Computed values

Zr₃Au₄Zn₄ (#71) was studied in r2SCAN meta-GGA, where its mean atomic volume equals 17.4 Å3/atom. HfMn₁₂ (#5) was studied in r2SCAN meta-GGA, where its mean atomic volume equals 14.8 Å3/atom. Within r2SCAN meta-GGA, CaAg₂Ga₂ (#139) is found to have a mean atomic volume of 20.5 Å3/atom. Within r2SCAN meta-GGA, CaMg₂AsN (#123) is found to have a mean atomic volume of 17.1 Å3/atom. Within r2SCAN meta-GGA, TiCrSi (#189) is found to have a mean atomic volume of 13.8 Å3/atom. Within r2SCAN meta-GGA, Mg₃Rh₄Cu (#47) is found to have a mean atomic volume of 14.2 Å3/atom. filled skutterudite SrCo₄Sb₁₂ was studied in r2SCAN meta-GGA, where its mean atomic volume equals 22.8 Å3/atom. Within r2SCAN meta-GGA, BaGdF5 (C2/c) is found to have a mean atomic volume of 15.4 Å3/atom. Within r2SCAN meta-GGA, ZrNbCu (#129) is found to have a mean atomic volume of 17.5 Å3/atom. Within r2SCAN+rVV10, Hg₂Br₃F (#12) is found to have a mean atomic volume of 29.6 Å3/atom. La₆S₅ (#12) was studied in r2SCAN+rVV10, where its mean atomic volume equals 27.3 Å3/atom. RhPtCu (#156) was studied in r2SCAN meta-GGA, where its mean atomic volume equals 13.7 Å3/atom. V₃Rh₂Pt (#74) was studied in r2SCAN meta-GGA, where its mean atomic volume equals 13.7 Å3/atom. La₃Pt₈Ag (#160) was studied in r2SCAN meta-GGA, where its mean atomic volume equals 19.3 Å3/atom. CaPb₃S₄ (#65) was studied in r2SCAN+rVV10, where its mean atomic volume equals 25.5 Å3/atom. Within r2SCAN+rVV10, C₁₄H₁₃AgF₆N₅P (#2) is found to have a mean atomic volume of 10.2 Å3/atom. Co2TaS3 (P21/m) was studied in r2SCAN+rVV10, where its mean atomic volume equals 17.5 Å3/atom. Within r2SCAN+rVV10, RbBaSb (#194) is found to have a mean atomic volume of 39.6 Å3/atom. Within r2SCAN meta-GGA, ZrVMn (#74) is found to have a mean atomic volume of 16.6 Å3/atom. Within r2SCAN+rVV10, C19H14BrNO5 (P21) is found to have a mean atomic volume of 10.2 Å3/atom. Within r2SCAN+rVV10, V7Te12 (C2/m) is found to have a mean atomic volume of 25.1 Å3/atom. Within r2SCAN meta-GGA, La₈O₃N₄ (#12) is found to have a mean atomic volume of 19.1 Å3/atom. Within r2SCAN+rVV10, C₈H₁₄AgNO₅S (#2) is found to have a mean atomic volume of 9.0 Å3/atom. Within r2SCAN meta-GGA, TbCd₃ (#63) is found to have a mean atomic volume of 23.3 Å3/atom. Measurements on TbCd3 (Cmcm) find a volume of 23.16 Å³/atom (diffraction). Within r2SCAN meta-GGA, La₂ScGa₂ (#12) is found to have a mean atomic volume of 27.4 Å3/atom. Within r2SCAN meta-GGA, LaIrSn₂ (#63) is found to have a mean atomic volume of 23.8 Å3/atom. Rb2KNiF6 (I4/mmm) was studied in r2SCAN+U, where its mean atomic volume equals 16.6 Å3/atom. NiPdPt2 (P4/mmm) was studied in r2SCAN meta-GGA, where its mean atomic volume equals 14.1 Å3/atom. Within r2SCAN meta-GGA, Sc₄Ag₃Ga₂ (#12) is found to have a mean atomic volume of 19.2 Å3/atom. Within r2SCAN+U, Tl₂NiHfO₆ (#146) is found to have a mean atomic volume of 12.5 Å3/atom. Sc₃Al₄Si₂ (#189) was studied in r2SCAN meta-GGA, where its mean atomic volume equals 17.5 Å3/atom. Within r2SCAN+rVV10, Cs₂SiSeS₂ (#12) is found to have a mean atomic volume of 33.6 Å3/atom.